Calculated properties

SrMnV3O10 [P-1]; PBE+U; largest on-site spin moment: 2.870 μB
Na₂HfWO₆ (sodium hafnium tungsten oxide) [C2, No. 5]; HSE06@PBE; calculated bandgap: 5.32 eV
ZnSeO₄, two-dimensional (2D) nanosheet; PBEsol; valence band maximum below the vacuum level: 7.97 eV
SnPb2Ge3 [I-4m2]; r²SCAN; DOS near E_F (about ±0.2 eV): 0.103 states/eV per atom
BaSrSn intermetallic [Imm2, No. 44]; MACE-MPA-0 (machine-learned potential); softest optical mode frequency at q = 0 (negative if unstable): 31.29 cm⁻¹
MgCd₃Zn₃Se₇ (magnesium cadmium zinc selenide) [R3m, No. 160]; PBEsol; volume per atom: 25.4 Å³ per atom
ordered Si₁.₅Ge₀.₅C [P3m1, No. 156]; LDA (remark: doubtful: it includes the strain energy of another functional's geometry); formation energy per atom: 0.18 eV atom⁻¹
Li2TaNbO6 [R3], +1.5% biaxial strain in the (10-10) plane; PBEsol (remark: doubtful); CBM effective mass: 2.12 m_e
D022 VPt3 [I4/mmm], -2% uniaxial strain along [110]; PBEsol; lattice parameter a: 3.805 Å; c lattice constant: 7.910 Å; ρ: 18.45 g/cm3; average distance from each atom to its closest neighbor: 2.663 Å; shortest V–X distance (X in the first shell): 2.663 Å; largest V–ligand distance in the first coordination shell: 2.744 Å [experiment: unstrained VPt3 (I4/mmm): a = 3.839, c = 7.796 Å (diffraction)]
ordered Mg₀.₇₅Zn₀.₂₅O [Pm3̄m, No. 221], [111] axis strained uniaxially by -4.5%; LDA (remark: doubtful); harmonic average of the effective mass of holes over crystal directions: 0.799 m_e
Ga₂AlPAs₂ [Cm, No. 8]; r²SCAN; calculated minimum direct band gap: 1.811 eV
HfGeO₄ [Pmmm, No. 47], at 5 GPa; rSCAN; calculated minimum direct band gap: 2.009 eV